Computed values

compound & space group & system & experimental value & method & remark & result \\
\hline
GeBr4 & C2/c & at 8 GPa & - & LDA & - & hole effective mass (harmonic mean over directions) 0.547 m₀ \\
Rh$_{2}$Al$_{3}$ & I4/mmm & - & - & r2SCAN & - & mean atomic volume 13.7 Å3/atom \\
Ti$_{4}$NbMo$_{5}$ & P4/mmm & - & - & PET-OMat-S (machine-learned potential) & without LO-TO splitting & highest phonon wavenumber at q = 0 (without LO–TO splitting) 254 cm^-1 \\
Eu$_{3}$Bi$_{2}$ & R-3c & - & - & PBEsol & without LO-TO splitting & highest phonon wavenumber at q = 0 (without LO–TO splitting) 115 cm^-1 \\
Hf$_{2}$GeAs$_{3}$ & P-4m2 & - & - & r2SCAN+rVV10 & - & average DOS within approximately ±0.2 eV of the Fermi level 0.294 states/eV per atom \\
CdHfNbC & P2/m & - & - & r2SCAN & - & bulk modulus 134 GPa \\
V$_{3}$S$_{2}$Se$_{4}$ & P3m1 & at the lattice parameters of Mo$_{3}$S$_{2}$Se$_{4}$ & - & HSE06+D3(BJ) & - & average DOS within approximately ±0.2 eV of the Fermi level 0.037 states/eV per atom; maximum local spin moment 1.239 Bohr magnetons \\
AuPd$_{2}$CuSn$_{2}$ & P3m1 & +0.5% strain applied along the [1-100] axis & - & GAM & - & mean atomic volume 17.8 Å3/atom \\
Mg$_{4}$TiAg$_{5}$ & P4/mmm & - & - & PBEsol & - & formation energy -0.17 eV/atom \\
PtCuF$_{4}$ & Immm & - & - & r2SCAN-L & - & average DOS within approximately ±0.2 eV of the Fermi level 0.367 states/eV per atom; spin polarization near the Fermi level -83.55 %; maximum local spin moment 0.513 Bohr magnetons \\
H$_{4}$GeNBr$_{3}$ & R3 & - & - & rev-vdW-DF2 & doubtful: it relaxed to a cell whose proportions differ from the given one's by over 8% & formation energy -0.66 eV/atom \\
cobalt metagermanate & R32 & - & CoGeO3 (C2/c): volume 11.11 Å³/atom (diffraction) & SevenNet-l3i5 (machine-learned potential) & - & mean atomic volume 10.1 Å3/atom \\
BaMg$_{2}$LaFe & P4/mmm & - & - & PBEsol & - & formation energy 0.07 eV/atom \\
Ca$_{2}$AgCuS$_{2}$F$_{2}$ & P-4m2 & at the lattice parameters of Sr$_{2}$AgCuS$_{2}$F$_{2}$ & - & PBEsol & - & threshold energy for strong absorption (10 per micrometer) 2.983 eV; optical reflectivity at a wavelength of 589 nm 21.06 %; refractive index n (λ = 589 nm) 2.667; k at 589 nm 0.261; refractive index n (λ = 193 nm) 2.031; k at 193 nm 1.502 \\
NiTaNb$_{2}$W$_{4}$ & C2/m & - & - & r2SCAN & - & mean atomic volume 16.1 Å3/atom \\
TiMo$_{2}$Cu & P4mm & - & - & PBEsol+SOC & - & average DOS within approximately ±0.2 eV of the Fermi level 0.925 states/eV per atom; average Fermi velocity 2.456 10⁵ m/s \\
RbAmO2F2 & R-3m & - & - & HSE06 & doubtful: the run may have ended in a false, metastable or unconverged electronic or spin state & maximum local spin moment 3.544 Bohr magnetons \\
In$_{2}$Al$_{2}$AsSb$_{3}$ & Fmm2 & at the lattice parameters of Ga$_{2}$Al$_{2}$AsSb$_{3}$ & - & HSE06 & - & calculated E$_{g}$ 1.39 eV \\
TiSe & P63/mmc & on the lattice of TiPo & - & r2SCAN & - & nearest-neighbor distance averaged over all atoms 2.888 Å; mean distance d$_{avg}$ of the 6 nearest atoms from the Se site 2.888 Å \\
Y$_{2}$ScNi$_{9}$ & R-3m & under 3 GPa & - & PBEsol & - & volume change -1.868 % \\
Ag$_{2}$Cu$_{5}$ & I4/mmm & relaxed from I4/mmm & - & AM05 & doubtful: it includes the strain energy of another functional's geometry & formation energy 0.05 eV/atom \\
Pr2O2S & P-3m1 & - & a = 3.973 Å (powder XRD), density 6.16 g/cm³ (hexagonal) & PBEsol & - & unit cell dimension a 3.884 Å; c-axis length 6.680 Å; density ρ 6.582 g/cm3; nearest-neighbor distance averaged over all atoms 2.441 Å \\
Ge$_{4}$Zn$_{2}$O$_{4}$Br$_{3}$Cl & P1 & under 8 GPa & - & rev-vdW-DF2 & - & calculated E$_{g}$ 1.82 eV \\
ZrCu4Zn & F-43m & - & - & HSE06 & without LO-TO splitting & highest phonon wavenumber at q = 0 (without LO–TO splitting) 328 cm^-1 \\